HfCrGe (Pnma, no. 62) by r²SCAN → largest spin magnetic moment in an atom-centered sphere 2.83 μB, energy difference E_non-AM − E_AM between the most stable non-altermagnetic and altermagnetic orders -197 meV per magnetic atom
C₁₀H₈MnO₆ (C2/c, no. 15) by r²SCAN+rVV10 → largest spin magnetic moment in an atom-centered sphere 4.06 μB
CoRhSb2 (Pmma) by r²SCAN → largest spin magnetic moment in an atom-centered sphere 0.96 μB, energy difference E_non-AM − E_AM between the most stable non-altermagnetic and altermagnetic orders -14 meV per magnetic atom
Sc₈CoCu₂ (P1̄, no. 2) by r²SCAN → largest spin magnetic moment in an atom-centered sphere 0.96 μB
Sr₂CoWO₆ (C2/m, no. 12) by r²SCAN+U → largest spin magnetic moment in an atom-centered sphere 2.62 μB; vs experiment: Sr2CoWO6 (P21/c): ordered moment = 2.35 μB (powder, for Co, 4 K, neutron diffraction)
MnIrSe₄ (P2/m, no. 10) by r²SCAN+rVV10 → largest spin magnetic moment in an atom-centered sphere 3.33 μB
NaLaCu₂F₈ (I422, no. 97) by r²SCAN+U → largest spin magnetic moment in an atom-centered sphere 0.79 μB, energy difference E_non-AM − E_AM between the most stable non-altermagnetic and altermagnetic orders -0.6 meV per magnetic atom
MnIr3Ga2 (Cmmm) by r²SCAN → largest spin magnetic moment in an atom-centered sphere 3.89 μB